Computed values

## cubic sodium chlorate
HSE06 results
C33: 47.7 GPa
C44: 12.3 GPa
C66: 12.3 GPa
experimental value: C44 11.7 GPa (single crystal, 293 K, ultrasonic)

## YAG (yttrium aluminum garnet) (Ia3̄d)
PBE0 results
ω_max(Γ) with LO-TO splitting: 871 cm⁻¹

## BaV₂O₆·H₂O (P2₁2₁2₁)
RPBE results
remark: it relaxed far from the starting structure
bulk modulus K: 15 GPa

## BaHgSe2 (Pmc21)
r²SCAN results
unit-cell parameter a: 4.411 Å
unit-cell edge length b: 15.017 Å
cell length c: 7.681 Å
experimental value: a = 4.358, b = 14.881, c = 7.59 Å (153 K, diffraction, on the paper's own axes)

## rutile-type chromium(IV) oxide
r2SCAN+U results
total magnetic moment per atom: 0.7 μB per atom
experimental value: saturation moment per atom 0.677 μB

## W5B21 (P63/m)
rVV10 results
volume per atom: 9 Å^3/atom

## β-Ga2O3 (C2/m)
HSEsol results
volume per atom: 10 Å^3/atom
experimental value: volume 10.44 Å³/atom (273 K, diffraction)

## NaCl-type lanthanum monophosphide
PBEsol results
enthalpy of formation: -1.6 eV atom⁻¹
experimental value: formation enthalpy -72.2 kcal/mol (NaCl type)

## rock-salt SrSe (Fm-3m), on the r2SCAN+rVV10 structure
r2SCAN+rVV10 with independent particles and HSE06's gap, at long wavelengths results
index of refraction (n): 2.17
birefringence: 0.000
experimental value: refractive index 2.22 (at 589 nm)

## orthorhombic yttrium trifluoride
revPBE+D3 results
volume per atom: 13 Å^3/atom
experimental value: volume 11.95 Å³/atom (diffraction)

## B1 rubidium chloride
B3LYP results
unit-cell parameter a: 6.737 Å
experimental value: a = 6.54 Å

## rocksalt sodium fluoride
vdW-DF3-opt2 results
remark: without LO-TO splitting
top zone-centre optical mode: 252 cm⁻¹
experimental value: highest zone-centre phonon 250.5 cm⁻¹